Calculations on alpha-MoO₃ with r2SCAN and r2SCAN+rVV10 yield an ε_∞ of 5.06, an ε_ionic of 10.5, a refractive index of 2.25, a Δn of 0.368, a reflectivity below the band gap of 0.148 and an electronic contribution to the polarizability of 6.79 Å³ per formula unit. As measured, it has an electronic permittivity of 5.31 and a refractive index of 2.3.
With r²SCAN, we obtain for Ca₃MgO₄ in Pmmm, No. 47 (remark: has imaginary modes) an ε_∞ of 3.47, a refractive index of 1.86, a Δn of 0.004, a reflectivity below the band gap of 0.091, an electronic contribution to the polarizability of 11.0 Å³ per formula unit and a maximum polar LO phonon wavenumber of 614 cm-1.
Calculations on PdSnF₆ in R3̄, No. 148 with r2SCAN and HSE06 yield an ε_∞ of 2.42, an ε_ionic of 2.72, a refractive index of 1.56, a Δn of 0.033, a reflectivity below the band gap of 0.047 and an electronic contribution to the polarizability of 8.67 Å³ per formula unit.
Calculations on BaHI in P4/nmm with r2SCAN and r2SCAN+rVV10 yield an ε_∞ of 4.23, an ε_ionic of 4.87, a refractive index of 2.06, a Δn of 0.001, a reflectivity below the band gap of 0.120 and an electronic contribution to the polarizability of 10.6 Å³ per formula unit.
Calculations on Sr2Zn(BO3)2 in C2/m with r²SCAN yield an ε_∞ of 3.20, an ε_ionic of 8.61, a refractive index of 1.79, a Δn of 0.080, a reflectivity below the band gap of 0.080 and an electronic contribution to the polarizability of 12.7 Å³ per formula unit.
Calculations on Cs3VO(CO3)(O2)2 in Cm with r²SCAN yield an ε_∞ of 2.66, an ε_ionic of 4.39, a refractive index of 1.63, a Δn of 0.011, a reflectivity below the band gap of 0.057 and an electronic contribution to the polarizability of 21.0 Å³ per formula unit.
With r²SCAN, we obtain for Ca₂CrN₃ in P1̄, No. 2 an ε_∞ of 6.56, an ε_ionic of 9.11, a refractive index of 2.56, a Δn of 0.438, a reflectivity below the band gap of 0.192 and an electronic contribution to the polarizability of 12.6 Å³ per formula unit.
Calculations on CaMgSi₂O₆ diopside with HSE yield an ε_∞ of 2.78, a refractive index of 1.67, a Δn of 0.034, a reflectivity below the band gap of 0.063 and an electronic contribution to the polarizability of 9.77 Å³ per formula unit. In the lab, it shows a refractive index of 1.67 (diopside, at 589 nm, single listed index) and a size of the birefringence of 0.03 (diopside, single crystal, at 589 nm, natural mineral, gamma minus alpha).
Calculations on Ag₃Sc₃ZrS₈ in R3̄m, No. 166 with r²SCAN yield an ε_∞ of 7.71, an ε_ionic of 20.5, a refractive index of 2.78, a Δn of 0.236, a reflectivity below the band gap of 0.221 and an electronic contribution to the polarizability of 51.0 Å³ per formula unit.
Calculations on BaTaNbS₆ in P3, No. 143 with r2SCAN and r2SCAN+rVV10 yield an ε_∞ of 8.37, an ε_ionic of 10.4, a refractive index of 2.89, a Δn of 0.645, a reflectivity below the band gap of 0.236 and an electronic contribution to the polarizability of 37.2 Å³ per formula unit.
Calculations on FeOSe in P21/c with r2SCAN+U and HSE06 yield an ε_∞ of 7.19, an ε_ionic of 6.74, a refractive index of 2.68, a Δn of 0.311, a reflectivity below the band gap of 0.209 and an electronic contribution to the polarizability of 7.29 Å³ per formula unit.
With HSE, we obtain for SrMg₂WN₄ in Pmn2₁, No. 31 an ε_∞ of 4.55, a refractive index of 2.13, a Δn of 0.033, a reflectivity below the band gap of 0.131 and an electronic contribution to the polarizability of 15.2 Å³ per formula unit.
Calculations on Ag₂RhF₈ in C2/m, No. 12 with PBEsol+U yield an ε_∞ of 5.31, an ε_ionic of 3.24, a refractive index of 2.30, a Δn of 0.721, a reflectivity below the band gap of 0.156 and an electronic contribution to the polarizability of 21.7 Å³ per formula unit.
Calculations on Ba₂Zn(BO₃)₂ in R3̄m, No. 166 with HSE yield an ε_∞ of 3.34, a refractive index of 1.83, a Δn of 0.117, a reflectivity below the band gap of 0.086 and an electronic contribution to the polarizability of 14.4 Å³ per formula unit.
Calculations on SrLaRhO₄ in I4mm, No. 107 with HSE yield an ε_∞ of 5.17, a refractive index of 2.27, a Δn of 0.002, a reflectivity below the band gap of 0.151 and an electronic contribution to the polarizability of 13.5 Å³ per formula unit.
With r²SCAN, we obtain for BaSrAg₂Te₂F₂ in P4mm, No. 99 an ε_∞ of 5.68, an ε_ionic of 7.73, a refractive index of 2.38, a Δn of 0.296, a reflectivity below the band gap of 0.167 and an electronic contribution to the polarizability of 27.9 Å³ per formula unit.
Calculations on melilite-type Ba₂FeGe₂O₇ with r2SCAN+U and HSE06 yield an ε_∞ of 3.04, an ε_ionic of 6.31, a refractive index of 1.74, a Δn of 0.002, a reflectivity below the band gap of 0.073 and an electronic contribution to the polarizability of 19.2 Å³ per formula unit.
With r²SCAN, we obtain for K₄V₂O₇ in C2/m, No. 12 (remark: has imaginary modes) an ε_∞ of 2.78, a refractive index of 1.67, a Δn of 0.029, a reflectivity below the band gap of 0.063, an electronic contribution to the polarizability of 20.1 Å³ per formula unit and a maximum polar LO phonon wavenumber of 954 cm-1.
Calculations on Sr₂PdSn₂O₈ in C2/m, No. 12 with r²SCAN yield an ε_∞ of 4.17, an ε_ionic of 5.38, a refractive index of 2.04, a Δn of 0.343, a reflectivity below the band gap of 0.117 and an electronic contribution to the polarizability of 23.1 Å³ per formula unit.
With HSE, we obtain for La₂CuRuO₆ in C2/m, No. 12 an ε_∞ of 5.69, a refractive index of 2.39, a Δn of 0.163, a reflectivity below the band gap of 0.167 and an electronic contribution to the polarizability of 18.2 Å³ per formula unit.
Calculations on Y2Ti2O7 in Cmc21 with HSE yield an ε_∞ of 4.46, a refractive index of 2.11, a Δn of 0.022, a reflectivity below the band gap of 0.128 and an electronic contribution to the polarizability of 16.6 Å³ per formula unit. Experiment gives Y2Ti2O7 (Fd-3m) a refractive index of 2.34 (quoted bulk value).
Calculations on PNF₂ in Cmc2₁, No. 36 with HSE yield an ε_∞ of 2.25, a refractive index of 1.50, a Δn of 0.216, a reflectivity below the band gap of 0.040 and an electronic contribution to the polarizability of 3.72 Å³ per formula unit. When PNF2 (monoclinic, P21/c) is measured, the refractive index is 1.463 (single crystal, greatest principal value).
With r²SCAN, we obtain for Ba₂Ag₅BiS₆ in C2/m, No. 12 (remark: has imaginary modes) an ε_∞ of 7.62, a refractive index of 2.76, a Δn of 0.251, a reflectivity below the band gap of 0.219, an electronic contribution to the polarizability of 54.5 Å³ per formula unit and a maximum polar LO phonon wavenumber of 330 cm-1.
Calculations on CaV2O5 in Cmcm with r2SCAN+U and HSE06 yield an ε_∞ of 3.30, an ε_ionic of 3.74, a refractive index of 1.82, a Δn of 0.061, a reflectivity below the band gap of 0.084 and an electronic contribution to the polarizability of 11.9 Å³ per formula unit.